Simulation summary

At the r²SCAN level, ZnNb4Ti (space group P4/mmm, tetragonal) shows a mean atomic volume of 17.2 Å^3/atom.
According to r2SCAN+U, FeSr2GeO6 (space group Fm-3m, cubic) has a mean atomic volume of 11.3 Å^3/atom.
At the r²SCAN level, RhZrHf (space group I4mm, tetragonal) shows a mean atomic volume of 18.9 Å^3/atom.
At the r²SCAN level, InCoLa4 (space group C2/m, monoclinic) shows a mean atomic volume of 30.1 Å^3/atom.
According to r²SCAN, SnRh4Fe3 (space group P4/mmm, tetragonal) has a mean atomic volume of 14.1 Å^3/atom.
At the r2SCAN+rVV10 level, FrIBr2 (space group R-3m) shows a mean atomic volume of 39.5 Å^3/atom.
According to r²SCAN, AlPt2PdZr3Mg2 (space group Amm2, orthorhombic) has a mean atomic volume of 18.5 Å^3/atom.
According to r²SCAN, Nb3PuK2O12 (space group R-3m, rhombohedral) has a mean atomic volume of 16.3 Å^3/atom.
According to r2SCAN+rVV10, Na2OHF (space group P21/m, monoclinic) has a mean atomic volume of 10.8 Å^3/atom.
At the r²SCAN level, PuTmBaO6 (space group P-31c, trigonal) shows a mean atomic volume of 17.3 Å^3/atom.
According to r2SCAN+rVV10, C14H14O7Zn (space group P21, monoclinic) has a mean atomic volume of 9.2 Å^3/atom.
At the r2SCAN+rVV10 level, CeSr2LiTe4 (space group P2/m, monoclinic) shows a mean atomic volume of 34.2 Å^3/atom.
At the r2SCAN+rVV10 level, MgHgBr4 (space group R-3m) shows a mean atomic volume of 28.1 Å^3/atom.
According to r²SCAN, Sc3Pt2AuIn3 (space group P-62m) has a mean atomic volume of 19.6 Å^3/atom.
At the r²SCAN level, Pd9MnCa2 (space group P4/mmm, tetragonal) shows a mean atomic volume of 16.4 Å^3/atom.
According to r2SCAN+U, NpPbRb2Br8 (space group P2/m, monoclinic) has a mean atomic volume of 41.5 Å^3/atom.
According to r²SCAN, ZnAuCoNb (space group P4mm, tetragonal) has a mean atomic volume of 14.8 Å^3/atom.
According to r2SCAN+U, K2Ni2S3O12 (space group P213, cubic) has a mean atomic volume of 12.6 Å^3/atom. In experiments on it, the volume is 12.55 Å³/atom (diffraction).
According to r²SCAN, PaBaKO4 (space group I4mm, tetragonal) has a mean atomic volume of 18.7 Å^3/atom.
At the r2SCAN+rVV10 level, CaPtBi2 (space group P4/nmm) shows a mean atomic volume of 25.7 Å^3/atom.
According to r2SCAN+rVV10, AlPSe4 (space group I222) has a mean atomic volume of 27.9 Å^3/atom.
At the r2SCAN+rVV10 level, C15H6F3NO6S (space group P-1) shows a mean atomic volume of 10.8 Å^3/atom.
At the r²SCAN level, IrZrHf2N (space group Cmcm, orthorhombic) shows a mean atomic volume of 16.5 Å^3/atom.
According to r²SCAN, ScY3As4 (space group P2/c, monoclinic) has a mean atomic volume of 23.7 Å^3/atom.
At the r²SCAN level, CuPd4Ca2Sb3 (space group P-4m2, tetragonal) shows a mean atomic volume of 21.1 Å^3/atom.
According to r²SCAN, In2Pd3Zr (space group P4/mmm, tetragonal) has a mean atomic volume of 18.1 Å^3/atom.
At the r²SCAN level, KNa3RuO5 (space group C2/m) shows a mean atomic volume of 14.4 Å^3/atom.
According to r²SCAN, ZnPt2MgBa (space group I-4m2, tetragonal) has a mean atomic volume of 21.6 Å^3/atom.
According to r²SCAN, Au4HfMg3 (space group P4/mmm, tetragonal) has a mean atomic volume of 18.0 Å^3/atom.
According to r2SCAN+U, V3P2O8 (space group P21/c, monoclinic) has a mean atomic volume of 11.6 Å^3/atom.
According to r²SCAN, Pt3HoBa4O12 (space group C2/m, monoclinic) has a mean atomic volume of 15.0 Å^3/atom.
At the r²SCAN level, GaAu2Ca8 (space group Cm, monoclinic) shows a mean atomic volume of 31.9 Å^3/atom.